Simulation summary

Ti3O3N2 (Cmcm, no. 63) | r2SCAN+U | net magnetization: 0.00 μB per atom
Pd7Se2 (P21/c) | r²SCAN | ⟨ε_2^inter⟩ (λ = 800–2500 nm): 40.3 | average C_abs/V of a small sphere in water (λ = 700–1350 nm): 5.6 μm² per μm³ | average C_abs/V of a small sphere in water (λ = 400–700 nm): 16.8 μm² per μm³
Al4Sb3As (P-43m) | r2SCAN+rVV10 | lattice thermal conductivity along the a axis at 300 K from the Boltzmann transport equation with r2SCAN: 43.72 W/mK | component of the lattice thermal conductivity tensor along b at 300 K (DFT-r2SCAN, BTE): 43.72 W/mK | κ_L along c at 300 K (r2SCAN-BTE): 43.72 W/mK | phonon mean-free-path at a normalised accumulated thermal conductivity of 0.5 at 300 K (Peierls–Boltzmann equation, r²SCAN): 412.4 nm | average lattice thermal conductivity κ_L at 300 K without isotope scattering (Boltzmann transport equation, r2SCAN): 44.88 W/mK | τ_4ph⁻¹/τ_tot⁻¹ for heat-carrying modes (r2SCAN-BTE, T = 300 K): 18.0 %
MgHgO2 (R-3m) | r2SCANh | optical dielectric constant: 4.57 | min. optical phonon freq. (Γ point): 137 cm⁻¹ | max. Gamma-point phonon frequency (incl. LO/TO splitting): 763 cm⁻¹
MnTa2S4 (P-3m1, no. 164) | r2SCAN+rVV10 | theoretical density: 7.54 g/cc | decomposition energy (negative if stable): 88 meV atom⁻¹ | cohesive energy E_c: 5.79 eV per atom | DOS at E_F: 0.13 per eV per atom
BiSbTe2S (R3m, no. 160), (0001) face | r2SCAN+rVV10 | surface energy γ: 0.16 J/m^2
La2N2S (C2/c) | r²SCAN | lattice thermal conductivity along the a axis at 300 K from the Boltzmann transport equation with r2SCAN: 3.14 W/mK | component of the lattice thermal conductivity tensor along b at 300 K (DFT-r2SCAN, BTE): 3.42 W/mK | κ_L along c at 300 K (r2SCAN-BTE): 3.54 W/mK | phonon mean-free-path at a normalised accumulated thermal conductivity of 0.5 at 300 K (Peierls–Boltzmann equation, r²SCAN): 29.9 nm | average lattice thermal conductivity κ_L at 300 K without isotope scattering (Boltzmann transport equation, r2SCAN): 3.42 W/mK | τ_4ph⁻¹/τ_tot⁻¹ for heat-carrying modes (r2SCAN-BTE, T = 300 K): 5.9 %
tetragonal BaWO4 | HSE06 | a-axis lattice thermal conductivity at 300 K (BTE, HSE06): 2.21 W/mK | BTE-calculated LTC along the b axis at 300 K using HSE06: 2.21 W/mK | lattice part of the thermal conductivity parallel to c at 300 K (Boltzmann transport theory, HSE06 hybrid DFT): 1.94 W/mK | thermal-conductivity-weighted median phonon mean free path at 300 K from HSE06 BTE calculations: 14.8 nm | direction-averaged LTC in the isotopically pure limit at 300 K (phonon BTE at the HSE06 level): 2.13 W/mK | τ_4ph⁻¹/τ_tot⁻¹ for heat-carrying phonons at T = 300 K (HSE06, Boltzmann equation): 9.7 % [observed: thermal conductivity = 2.324 W/(m K) (single crystal, in the basal plane, 323.15 K, laser flash diffusivity with measured specific heat and density), thermal conductivity = 2.26 W/(m K) (along c, at 323 K, by the laser flash method, on a single crystal)]
ScAlO3 perovskite (Pnma) | r2SCAN, of the electrons alone, at long wavelengths | refractive index anisotropy (Δn): 0.058 | optical refractive index: 2.028
HfAsH (P-6m2, no. 187) | r2SCAN+rVV10 | V/N: 13.4 Å3/atom
BiGaS3 (P2_1/m, no. 11) | AMSET without the carriers' screening of phonons (r2SCAN's bands fitted to HSE06's, with spin-orbit coupling) | polar optical phonon (POP) fraction of intrinsic electron scattering at 600 K: 94 % | best-to-worst-axis S²σ ratio at 600 K from AMSET, at the electron concentration that maximizes the best-axis S²σ: 15.8 | AMSET power factor at 600 K and optimal electron doping along the most favourable axis: 6.7 μW/(cm K²) | electrical conductivity σ calculated with AMSET for 10¹⁹ cm⁻³ electron doping at 600 K: 14 S/cm | μ_e (n = 10¹⁹ cm⁻³, 600 K, AMSET): 8 cm²/Vs
Na3MoN3 (Cc, no. 9) | r²SCAN | incompressibility: 58 GPa
ZrOS (P2_13, no. 198) | r2SCANh | net magnetization: 0.00 μB per atom
Sc4TiN5 (I4/mmm) | r2SCAN+DMFT at 600 K with no U on the anions, paramagnetic, from the conductivity under 0.5 eV | DMFT plasma frequency from the optical conductivity below 0.5 eV: 3.80 eV
BaCu2Sb2 (P4/nmm) | r²SCAN | G-modulus: 31 GPa | E: 79 GPa
Sr3WN3 (P63/m), (11-20) surface | r²SCAN | surface energy γ: 0.78 J/m^2